## Cr2WNbN2 [P4/nmm], (100) plane strained biaxially by +1.5%
PBE results
average volume per atom: 11.2 Å3/atom

## TiLaO3 [P3m1]
PBE results
average volume per atom: 13.5 Å3/atom
experimental value: TiLaO3 (Pm-3m): volume = 12.05 Å³/atom (diffraction)

## GeTi3O8 [R3m]
PBEsol results
average volume per atom: 23.4 Å3/atom

## HfZr3Si4 [Pm]
vdW-DF-cx results
average volume per atom: 17.4 Å3/atom

## Ga3P2As [P3m1], uniaxially strained by +2.25% along [0001]
LDA results
average volume per atom: 20.7 Å3/atom

## ZnSn4Te5 [I4/mmm]
r²SCAN results
average volume per atom: 30.8 Å3/atom

## AuEu2K3As2 [P63/mmc]
PBE+U results
average volume per atom: 34.1 Å3/atom

## In5PAs2Sb2 [Imm2], +1.5% biaxial strain in the (001) plane
MACE-MPA-0+D3(BJ) (machine-learned potential) results
average volume per atom: 30.5 Å3/atom

## ordered Zr0.5Ti0.5Si [P21/m], (010) plane strained biaxially by +0.5%
PBE results
average volume per atom: 16.5 Å3/atom

## ordered In0.5Ga0.5N [P3m1], (11-20) plane strained biaxially by -1.5%
GFN1-xTB (tight binding) results
average volume per atom: 14.7 Å3/atom

## ordered Mg0.25Zn0.75F2 [Immm]
MACE-MPA-0 (machine-learned potential) results
average volume per atom: 12.1 Å3/atom

## TiSi [Cmmm], uniaxially strained by -2.4% along [001]
MACE-MPA-0 (machine-learned potential) results
average volume per atom: 14.5 Å3/atom

## CuLuCsO3 [Imm2]
PBE results
average volume per atom: 16.3 Å3/atom

## Nb4TiCN4 [R3m], at 2.5 GPa
r2SCAN+D3(BJ)-ATM results
average volume per atom: 10.5 Å3/atom

## TiO2(B) [C2/m], (001) plane strained biaxially by +0.8%
PBE results
average volume per atom: 12.3 Å3/atom
experimental value: unstrained TiO2 (P42/mnm): volume = 10.41 Å³/atom (diffraction)

## Cs2AuF4 [I4/mmm]
SevenNet-l3i5 (machine-learned potential) results
average volume per atom: 22.4 Å3/atom

## Al2Cu2Pd2Au3 [P3m1]
PBEsol results
average volume per atom: 14.8 Å3/atom

## Pt3Pd2 [I4/mmm]
EAM (force field) results
average volume per atom: 14.8 Å3/atom

## La3Si2 [P4/mbm], -0.8% biaxial strain in the (001) plane
LDA results
average volume per atom: 25.9 Å3/atom

## C14 Laves phase Fe2Nb [P63/mmc], (0001) plane strained biaxially by -3%
SevenNet-0 (machine-learned potential) results
average volume per atom: 12.6 Å3/atom

## Re2CaBaH18 [P-3m1], uniaxially strained by +2.4% along [0001]
PET-OMat-S (machine-learned potential) results
average volume per atom: 9.6 Å3/atom

## VNb3N4 [Pm-3m]
PBE results
average volume per atom: 10.4 Å3/atom

## TaW3S8 [Cm]
GFN1-xTB (tight binding) results
average volume per atom: 16.6 Å3/atom

## Mn4Li4PAs3 [P4mm]
PET-OMat-S (machine-learned potential) results
average volume per atom: 14.6 Å3/atom

## Sc2S2Se [P-3m1]
PBE+D3(BJ) results
average volume per atom: 27.0 Å3/atom

## PtCs2I6 [Fm-3m]
PET-OMat-S (machine-learned potential) results
average volume per atom: 45.3 Å3/atom
experimental value: volume = 40.73 Å³/atom (diffraction)

## HfRuP [P-62m], -1% biaxial strain in the (11-20) plane
PET-MAD-S 1.6 (machine-learned potential) results
average volume per atom: 14.8 Å3/atom

## Al2Ga2SiO8 [Cm], (001) plane strained biaxially by -0.75%
PBEsol results
average volume per atom: 10.0 Å3/atom

## Ga2InSbAs2 [P3m1]
LDA results
average volume per atom: 25.8 Å3/atom

## SiC2 [P-3m1], (0001) plane strained biaxially by -0.5%
non-SCC DFTB (tight binding) results
average volume per atom: 9.3 Å3/atom

## TiTaWCo9 [P3m1], +2.4% uniaxial strain along [0001]
EAM (force field) results
average volume per atom: 12.6 Å3/atom

## B2 AuTi
EAM (force field) results
average volume per atom: 18.1 Å3/atom
experimental value: volume = 17.23 Å³/atom (diffraction)